First-principles data

| crystal | symmetry | system | method | remark | result | observed |
|---|---|---|---|---|---|---|
| WSSe | - | neutral Se vacancy in a sheet, under -1% of biaxial strain in its plane, 36-atom cell, from the pure elements | LDA | doubtful: it includes the strain energy of another functional's geometry | defect formation energy 2.78 eV | - |
| tetragonal ordered BaZr0.5Ti0.5O3 | P4mm | N on the O site (next to 1 Ti), 1 in 24 | PBEsol | - | a-axis lattice constant 5.740 angstrom; unit-cell edge length c 4.161 angstrom; avg. dopant–NN distance 1.902 angstrom; relative change in mean atomic volume 0.172 % | - |
| matlockite-type PbFBr | - | 2D sheet, 1 layer | HSE06@PBE | - | calculated lowest direct band-gap energy E_dir 4.475 eV | - |
| rock-salt AlAs | Fm-3m | - | PET-MAD-S 1.6 (machine-learned potential) | - | average volume per atom 18.3 Å^3/atom | AlAs (F-43m): volume = 22.67 Å³/atom (diffraction) |
| monoclinic ordered Ge0.5Si2.5N4 | Pm | C on the N site (site 3 of 8), 1 in 16 | PBEsol | doubtful | net magnetic moment of the simulation cell (spin only) 1 Bohr magnetons | - |
| monoclinic Bi3SbSe3Te3 | Cm | (010) surface, 8.5 Å film | PBEsol | - | ionisation energy 4.85 eV | - |
| cubic Ti4CN3 | Pm-3m | O on the C site, 1 in 4 | PBEsol | - | a-axis lattice constant 4.226 angstrom; average bond length at the dopant site (6 nearest neighbors) 2.191 angstrom; relative change in mean atomic volume -0.057 % | - |
| rhombohedral Hf2Ti2C3N | R-3m | (11-20) surface, 4.7 Å film | PBEsol | - | average nearest-neighbor distance ⟨dNN⟩ 2.138 angstrom; geometric slab thickness excluding atomic radii 3.239 angstrom; shortest nearest-neighbor distance 2.025 angstrom | - |
| monoclinic ordered Sn0.25Si0.25Ge0.5O2 | P2 | - | MS2 | doubtful: it includes the strain energy of another functional's geometry | formation energy per atom -2.04 eV atom⁻¹ | - |
| monoclinic SnPtS3Se | Pm | - | r2SCAN+rVV10 | - | calculated largest energy gap near the Fermi level 0.651 eV; calculated ε(lowest unoccupied) − ε(highest occupied) 0.651 eV | - |
| Hf2ZrTa3N6 | P3m1 | S substituting for N (site 6 of 6), 1 in 24 | r2SCAN+rVV10 | - | electronic density of states near the Fermi level (within about 0.4 eV) 0.285 states/eV per atom | - |
| VCoCuAl | P4mm | (110) surface, 7.8 Å film | SevenNet-l3i5 (machine-learned potential) | - | γ_surf 1.85 J/m2 | - |
| tetragonal ordered Hf0.5Zr0.25Ti0.25O2 | I-4 | - | PBEsol | - | low-frequency dielectric constant 41.7 | - |
| monoclinic ordered In0.4Al0.6P | Cm | - | PBEsol | - | a-axis lattice constant 6.896 angstrom; b-axis lattice constant 3.981 angstrom; unit-cell edge length c 16.43 angstrom | - |
| monoclinic InTe | C2/m | (010) surface, 6.7 Å film | PBEsol | - | ionisation energy 4.81 eV | - |
| L12 La3In | Pm-3m | - | r2SCAN | - | calculated energy band gap 0.00 eV | band gap = 0 eV (a metal, no gap) |
| hexagonal ZrN | P63/mmc | neutral N vacancy, 36-atom cell | PBEsol | - | electronic density of states near the Fermi level (within about 0.4 eV) 0.290 states/eV per atom | - |
| B2 CoAl | - | (110) surface, 10.0 Å film | r2SCAN | doubtful: it includes the strain energy of another functional's geometry | γ_surf 2.43 J/m2 | - |
| orthorhombic ordered Ga0.5Al0.5Sb0.5As0.5 | I212121 | - | optB88-vdW | - | formation energy per atom -0.31 eV atom⁻¹ | - |
| cubic MnZrF6 | - | neutral H interstitial, 32-atom cell, from the pure elements | r2SCAN | - | defect formation energy 2.25 eV | - |
| In2Al2N3As | Cm | (010) surface, 5.3 Å film | LDA | doubtful: it includes the strain energy of another functional's geometry | γ_surf 1.19 J/m2 | - |
| Ga3Al2PSb4 | Imm2 | (100) surface, 4.2 Å film | PBE | - | ionisation energy 4.76 eV | - |
| orthorhombic AgCuAl | Imm2 | (010) surface, 7.9 Å film | PBE | - | E_vac − EF 3.83 eV | - |
| tetragonal Fe2Co2NiPt3 | I4mm | - | PBEsol | - | formation energy per atom -0.06 eV atom⁻¹ | - |
| monoclinic LiCoF4 | P21/c | (010) surface, 9.6 Å film | HSE06 | not the ground state | calculated energy band gap 3.66 eV | - |
| orthorhombic PtNi2 | Immm | (100) surface, 4.0 Å film | SevenNet-l3i5 (machine-learned potential) | - | γ_surf 2.23 J/m2 | - |
| monoclinic SnGe2N4 | P21/m | - | GLLB-SC | - | calculated energy band gap 2.11 eV | - |
| ZrO2 | Pca21 | - | HSE06@PBE | - | calculated energy band gap 5.89 eV | ZrO2 (phase not stated): band gap = 5.8 eV (gate oxide) |
| trigonal Zn6S5Se | P3m1 | Cd on the Zn site (site 2 of 6), 1 in 18 | SevenNet-l3i5 (machine-learned potential) | - | substitutional energy 0.42 eV | - |
| monoclinic ordered CdTe0.375Se0.625 | Cm | - | PBEsol | - | formation energy per atom -0.47 eV atom⁻¹ | - |
| Zr2PtCu | - | (110) film, about 9 Å thick, with Ag for the outermost Cu | PBE | - | electronic density of states near the Fermi level (within about 0.2 eV) 0.916 states/eV per atom | - |
| rhombohedral BN | - | 2D sheet, 1 layer | rev-vdW-DF2 | - | electron affinity 1.60 eV | BN (cubic, F-43m): electron affinity = -0.3 eV |